DFT results

GGA-PBEsol predicts that GeSi3C3Sn (P3m1) has a N(E) within ~0.4 eV of EF of 0.121 states/eV per atom. GGA-PBE gives a P_O center in tetragonal SrWO₄ (1 out of 16) a total spin magnetic moment of the cell of 1 μB and a max. atomic spin moment ms of 0.307 μB. GGA-PBE gives a (100)-oriented surface of polar orthorhombic ZrO₂ (10.5 Å thick layer) (remark: doubtful: a label or description may not fit the structure that was computed) an ionization energy of 7.29 eV. r²SCAN predicts that a neutral Cuᵢ center in Ba₃BAsO₃ (P6₃/mmc, no. 194) (simulation box of 32 atoms) (remark: doubtful) has a total spin magnetic moment of the cell of 0.200 μB and a max. atomic spin moment ms of 0.032 μB. rVV10 predicts that a (110) surface slab of ScS (~9 Å thick, outermost Sc replaced by In) has a calculated energy gap of 0.00 eV. GGA-PBEsol predicts that Cu₃AgI₄ (P4̄3m, no. 215) has a Voigt–Reuss–Hill shear modulus of 12.77 GPa, a Young's modulus (Voigt–Reuss–Hill average) of 35.01 GPa, a largest normal-mode wavenumber at the simulation cell's Brillouin-zone center of 151.0 cm⁻¹ and a mixing enthalpy with respect to F4̄3m CuI and F4̄3m AgI of 9.992 meV per atom. GGA-PBEsol gives a (110)-oriented surface of Ta (Im3̄m, no. 229) (13.9 Å thick layer) a surface energy of 2.56 J m⁻². As measured, Ta (bcc, Im-3m) has a mean surface energy of 2.9 J/m² (value for 0 K). GGA-PBEsol predicts that a Cd_Hg center in LaHg (P4/mmm, no. 123) (12.5% Cd-doped, under +3% (001) epitaxial strain) has a N(E) within ~0.4 eV of EF of 1.108 states/eV per atom. GGA-PBEsol predicts that a (100)-oriented surface of PdNiGe₂ (Pmn2₁, no. 31) (3.5 Å thick layer) has a surface energy of 1.30 J m⁻². GGA-PBEsol predicts that a neutral v_Zn center in MgZn₂O₃ (I4̄m2, no. 119) (simulation box of 30 atoms) has a calculated largest energy gap near the Fermi level of 1.653 eV and a calculated E_LUMO − E_HOMO of 0.000 eV. In the lab, MgZn2O3 (alloy, P63mc) shows a band gap of 3.99 eV (film, optical transmission). LDA gives Sn₂PbHgSeTe₃ (Amm2, no. 38) a formation enthalpy of -0.32 eV/atom. MACE-MPA-0 (machine-learned potential) gives InAuNiSn (P3m1, no. 156) a formation enthalpy of -0.21 eV/atom. GGA-PBEsol gives a (100)-oriented surface of Na₂MgCl₄ (Pbam, no. 55) (10.3 Å thick layer) a surface energy of 0.35 J m⁻². optB88-vdW predicts that a (112̄0)-oriented surface of ordered Sn₀.₂₅Si₀.₂₅Ge₀.₅ (R3m, no. 160) (d_slab = 8.2 Å, hydrogen termination) (remark: doubtful: it includes the strain energy of another functional's geometry) has a surface formation energy with respect to the bulk and H₂ molecules of 0.327 J m⁻². LDA predicts that CaB₆ (Pm3̄m, no. 221) (remark: doubtful: it includes the strain energy of another functional's geometry) has a formation enthalpy of -0.39 eV/atom. When CaB6 (Pm-3m) is measured, the formation enthalpy is -28.6 kcal/mol (298 K). PBE0 predicts that rutile TiO2 (P42/mnm) has a calculated largest energy gap near the Fermi level of 4.056 eV and a calculated E_LUMO − E_HOMO of 4.056 eV. In the lab, TiO2 (P42/mnm) shows a band gap of 3.0 eV (rutile, bulk).